Relaxed structures from a DFT study of CdTe (F-43m) with Li on 6.25% of the Cd sites (9.0×10²⁰ cm⁻³); periodic array of neutral dopants, at the undoped r2SCAN+rVV10 lattice

They can include metastable forms, forms that only their symmetry keeps from distorting, and reference structures, such as a clean host or a free molecule. Many lattices were held, and may come from another functional.

A doped cell (Cd15LiTe16), relaxed in r2SCAN on the undoped crystal's lattice:
{"group": "I-43m", "cell": {"a": 13.034}, "sites": [["Cd", "6b", 0, 0, 0.5], ["Cd", "24g", 0.0033, 0.248, 0.248], ["Li", "2a", 0, 0, 0], ["Te", "8c", 0.1211, 0.1211, 0.1211], ["Te", "24g", 0.1251, 0.1251, 0.6257]]}
